{"formula": "TiSi2-type Al2Ru", "case": "Os_Ru, substitution level 1/8", "observed": "undoped Al2Ru (Fddd): band gap = 0.3 eV (polycrystal, 95% dense, Arrhenius fit of resistivity above 500 K)", "xc": "r²SCAN+SOC", "calculated maximum bandgap in the neighbourhood of the Fermi energy [eV]": 0.203, "calculated energy of the lowest unoccupied state relative to the highest occupied state [eV]": 0.203}
{"formula": "Sn4ZrS2Se8", "sg": "P3m1", "case": "V_Se^{0} (site 5 of 8), simulation box of 45 atoms", "xc": "vdW-DF2", "calculated maximum bandgap in the neighbourhood of the Fermi energy [eV]": 0.307, "calculated energy of the lowest unoccupied state relative to the highest occupied state [eV]": 0.307}
{"formula": "Bi2Mg2Ba", "sg": "I4/mmm", "case": "V_Mg^{0}, simulation box of 45 atoms", "xc": "HSE06", "calculated maximum bandgap in the neighbourhood of the Fermi energy [eV]": 0.403}
{"formula": "NiCN2", "sg": "Cmcm", "case": "As substituting for N, 1 in 16", "xc": "r²SCAN", "remark": "doubtful", "calculated maximum bandgap in the neighbourhood of the Fermi energy [eV]": 0.834}
{"formula": "SnTl2MgS4", "sg": "I-42m", "xc": "GGA-PBEsol", "calculated maximum bandgap in the neighbourhood of the Fermi energy [eV]": 0.617, "calculated energy of the lowest unoccupied state relative to the highest occupied state [eV]": 0.617}
{"formula": "ordered Sb2Se0.5Te2.5", "sg": "R3m", "xc": "HSE06+D3(BJ)", "calculated maximum bandgap in the neighbourhood of the Fermi energy [eV]": 0.463, "calculated energy of the lowest unoccupied state relative to the highest occupied state [eV]": 0.463}
{"formula": "ilmenite NiTiO3", "sg": "R-3", "observed": "ordered moment = 2.25 μB (powder, for Ni, neutron diffraction)", "xc": "HISS", "remark": "not the ground state", "calculated maximum bandgap in the neighbourhood of the Fermi energy [eV]": 4.961, "calculated energy of the lowest unoccupied state relative to the highest occupied state [eV]": 4.961, "highest spin magnetic moment among all atomic sites [μ_B]": 1.768}
{"formula": "Pb2As3O6Br", "sg": "P2_1/m", "xc": "HSE06", "calculated maximum bandgap in the neighbourhood of the Fermi energy [eV]": 4.434, "calculated energy of the lowest unoccupied state relative to the highest occupied state [eV]": 4.434}
{"formula": "MnHgF6", "sg": "R-3", "case": "H_i^{0}, simulation box of 32 atoms", "xc": "GGA-PBEsol", "calculated maximum bandgap in the neighbourhood of the Fermi energy [eV]": 1.066, "calculated energy of the lowest unoccupied state relative to the highest occupied state [eV]": 0.267}
{"formula": "Mg4CsPAs2", "sg": "P4/mmm", "xc": "GGA-PBEsol", "calculated maximum bandgap in the neighbourhood of the Fermi energy [eV]": 1.194, "calculated energy of the lowest unoccupied state relative to the highest occupied state [eV]": 1.194}
{"formula": "Al7As4Sb3", "sg": "Imm2", "case": "H_i^{0}, simulation box of 70 atoms", "observed": "Al7As4Sb3 (alloy, F-43m): band gap = 1.64 eV (film, photocurrent spectrum)", "xc": "HSE06", "calculated maximum bandgap in the neighbourhood of the Fermi energy [eV]": 1.402, "calculated energy of the lowest unoccupied state relative to the highest occupied state [eV]": 0.000}
{"formula": "La2SeF2Cl2", "sg": "R-3m", "xc": "HSE06+D3(BJ)", "calculated maximum bandgap in the neighbourhood of the Fermi energy [eV]": 3.677, "calculated energy of the lowest unoccupied state relative to the highest occupied state [eV]": 3.677}
{"formula": "glaserite-type LuRb3P2O8", "case": "V_Rb^{0} (7-fold site), simulation box of 42 atoms", "xc": "r²SCAN-L", "calculated maximum bandgap in the neighbourhood of the Fermi energy [eV]": 5.146, "calculated energy of the lowest unoccupied state relative to the highest occupied state [eV]": 0.000}
{"formula": "ZnGaInO4", "sg": "R3m", "case": "Nb_Ga, substitution level 1/4", "observed": "undoped ZnGaInO4 (phase not stated): band gap = 3.4 eV", "xc": "r²SCAN", "remark": "doubtful: the moment doesn't fit the electron count, so bands are partly filled on this k-mesh", "calculated maximum bandgap in the neighbourhood of the Fermi energy [eV]": 1.811, "calculated energy of the lowest unoccupied state relative to the highest occupied state [eV]": 0.000}
{"formula": "ordered CdSe0.5Te0.5", "sg": "Pmm2", "xc": "LDA", "calculated maximum bandgap in the neighbourhood of the Fermi energy [eV]": 0.360, "calculated energy of the lowest unoccupied state relative to the highest occupied state [eV]": 0.360}
{"formula": "ordered PtS1.5Se0.5", "case": "Cl_S (site 3 of 3) in a sheet, substitution level 1/18", "xc": "HSE06", "calculated maximum bandgap in the neighbourhood of the Fermi energy [eV]": 1.974, "calculated energy of the lowest unoccupied state relative to the highest occupied state [eV]": 0.000}
{"formula": "SnZn2SiP4", "sg": "I-4", "case": "As_P, substitution level 1/16", "xc": "SCAN+rVV10", "calculated maximum bandgap in the neighbourhood of the Fermi energy [eV]": 1.402, "calculated energy of the lowest unoccupied state relative to the highest occupied state [eV]": 1.402}
{"formula": "GaRbSbH", "sg": "P3m1", "xc": "HSE06", "calculated maximum bandgap in the neighbourhood of the Fermi energy [eV]": 1.366, "calculated energy of the lowest unoccupied state relative to the highest occupied state [eV]": 1.366}
{"formula": "WNa3O3F3", "sg": "R3", "xc": "DD-PBE0", "calculated maximum bandgap in the neighbourhood of the Fermi energy [eV]": 8.291, "calculated energy of the lowest unoccupied state relative to the highest occupied state [eV]": 8.291}
{"formula": "InGaAl2P4", "sg": "Pmm2", "case": "neutral In-on-Ga antisite, 64-atom cell", "xc": "evGW@r²SCAN", "calculated maximum bandgap in the neighbourhood of the Fermi energy [eV]": 2.127, "calculated energy of the lowest unoccupied state relative to the highest occupied state [eV]": 2.127}
{"formula": "coesite (SiO2)", "sg": "C2/c", "case": "H substituting for O (site 2 of 5), 1 in 16", "observed": "undoped SiO2 (P3121): band gap = 8.6 eV (XPS valence edge plus core-level electron energy loss onset)", "xc": "sX-LDA", "calculated maximum bandgap in the neighbourhood of the Fermi energy [eV]": 4.045, "calculated energy of the lowest unoccupied state relative to the highest occupied state [eV]": 1.884, "total magnetization of the cell [μ_B]": 1, "highest spin magnetic moment among all atomic sites [μ_B]": 0.237}
{"formula": "ZnCd5Se3Te3", "sg": "P3m1", "case": "Se_Te^{0} (site 1 of 3), simulation box of 36 atoms", "xc": "HSE06", "calculated maximum bandgap in the neighbourhood of the Fermi energy [eV]": 1.077, "calculated energy of the lowest unoccupied state relative to the highest occupied state [eV]": 1.077}
{"formula": "ordered Mg0.5Zn0.5S", "sg": "Pmc2_1", "xc": "HSE06", "calculated maximum bandgap in the neighbourhood of the Fermi energy [eV]": 3.906, "calculated energy of the lowest unoccupied state relative to the highest occupied state [eV]": 3.906}
{"formula": "Zr2N2Se", "sg": "P6_3/mmc", "case": "P_N, substitution level 1/16", "xc": "HSE06", "calculated maximum bandgap in the neighbourhood of the Fermi energy [eV]": 0.739, "calculated energy of the lowest unoccupied state relative to the highest occupied state [eV]": 0.739}